Computed values

When L12 Ni$_{3}$Fe (Pm$\bar{3}$m, No. 221) is calculated with GGA-PBEsol, the mean atomic volume is 10.6 Å^3/atom. In experiments on Ni3Fe (Pm-3m), the volume is 11.14 Å³/atom (diffraction).
When indium substituting for germanium in a sheet of GeSb$_{2}$Te$_{4}$ (GST124) (sublattice concentration 1/4) is calculated with DFT-LDA, the vacuum work function is 4.74 eV.
We ran r2SCAN meta-GGA on a (001) slab of reidite (zirconium orthosilicate) (I4$_{1}$/a, No. 88) (13.1-Å-thick slab) and found that its CBM depth below vacuum is 3.17 eV.
We ran HSE06@PBE on zinc gallate spinel and found that its calculated width of the largest electronic gap close to E$_{F}$ is 3.993 eV and its calculated HOMO-LUMO energy gap ΔE$_{HL}$ is 3.993 eV.